Within HSE06@PBE, Ag1 Cl2 Na1 [#164] is found to have a calculated lowest direct band-gap energy E_dir of 3.084 eV. F4 Fe1 Mn1 [#65] was studied in DFT (PBEsol), where its volume equals 12.4 Å3/atom. Sb1 Sc1 Se2 Te1 [#160] was studied in DFT-LDA, where its c13 equals 19.44 GPa, its c33 equals 54.10 GPa and its c44 equals 19.89 GPa. Within PET-OMat-S (machine-learned potential), Mo1 N2 Ti1 [#187] (-1% biaxial strain in the (10-10) plane) is found to have an energy difference ΔE with respect to the unstrained lattice of 4.026 meV atom⁻¹ and a mean in-plane stress σ_∥ (positive = tensile) of -6.711 GPa. Within DFT (PBEsol), Al5 As7 In2 [#119] (-3% biaxial strain in the (110) plane) is found to have a calculated lowest direct band-gap energy E_dir of 0.941 eV. A freestanding sheet of C (+4% uniaxial strain in its plane, at right angles to a shortest lattice vector) was studied in CHGNet 0.3.0 (machine-learned potential), where its lowest optical phonon frequency at Γ (imaginary shown as negative) equals 480.5 1/cm. Al1 Ga1 P2 [#115] (on the lattice of GaAlAs2) was studied in DFT (PBE), where its lowest optical phonon frequency at Γ (imaginary shown as negative) equals 132.3 1/cm. Within DFT (PBEsol), C3 Si1 [#156] is found to have a heat of formation of 0.44 eV atom⁻¹. SnSi2 [P3m1] was studied in r2SCAN meta-GGA, where its calculated energy gap equals 0.20 eV. Within MACE-MPA-0 (machine-learned potential), InGa4AlN6 [Cm] is found to have a volume of 12.1 Å3/atom. Within DFT (PBE), Cd1 Co3 O4 [#115] (remark: not the ground state; doubtful) is found to have a N(E) within ~0.2 eV of E_F of 0.734 states/eV per atom and a DOS spin polarization near E_F of -60.19 %. Within revTPSS, Hf1 S6 Zr2 [#164] (-4.5% biaxial strain in the (0001) plane) is found to have a volume of 19.7 Å3/atom. Within r2SCAN meta-GGA, Hf1 N3 Zr2 [#71] (+1% biaxial strain in the (100) plane) is found to have a volume of 12.1 Å3/atom. As2 Ga5 In1 Sb4 [#156] was studied in PET-MAD-S 1.6 (machine-learned potential), where its bulk modulus equals 52 GPa. Within DFT (PBE), Ca1 Cu1 O1 S1 [#63] is found to have a calculated energy gap of 0.00 eV. Se4 Sn1 Zr1 [#82] was studied in RPBE (remark: doubtful), where its direction-averaged hole mass m_h (harmonic mean) equals 0.678 m0. Within DFT (PBEsol), Cd2STe [P3m1] is found to have a density ρ of 5.499 g/cm^3, a mean nearest-neighbour distance of 2.592 Å, a unit-cell edge length a of 4.338 Å, a lattice parameter c of 7.125 Å and a ⟨d_NN⟩ (Cd site, 4-fold coordination) of 2.668 Å. Within PBEsol+U, O4 S1 Zn1 [#216] is found to have a volume of 18.4 Å3/atom. When O4 S1 Zn1 (Pnma) is measured, the volume is 11.55 Å³/atom (diffraction). Within PBE0@PBE, CaBe2CS [P3m1] (+3.6% biaxial strain in the (0001) plane) is found to have a calculated energy gap of 2.93 eV. Ba1 Hf2 O6 Sn1 [#121] was studied in SevenNet-0 (machine-learned potential), where its volume equals 14.4 Å3/atom. Ge1 Si1 [#51] was studied in GW (G0W0 from PBE), where its calculated energy gap equals 0.86 eV. Experimentally, Si0.5Ge0.5 (alloy, amorphous) has an optical gap of 1.43 eV (film, hydrogenated a-Si,Ge:H, about 50 at.% Ge, magnetron sputtered, Tauc plot). C1 Nb1 O1 W1 [#156] was studied in DFT (PBE), where its heat of formation equals -0.54 eV atom⁻¹. Hf2TiO6 [I4/mmm] (at 4 GPa) was studied in vdW-DF-C09, where its calculated lowest direct band-gap energy E_dir equals 1.534 eV. Nb2CAs MAX phase [#194] (-1.2% biaxial strain in the (0001) plane) was studied in DFT (PBEsol), where its N(E) within ~0.2 eV of E_F equals 0.377 states/eV per atom, its energy difference ΔE with respect to the unstrained lattice equals 3.902 meV atom⁻¹ and its mean in-plane stress σ_∥ (positive = tensile) equals -3.331 GPa.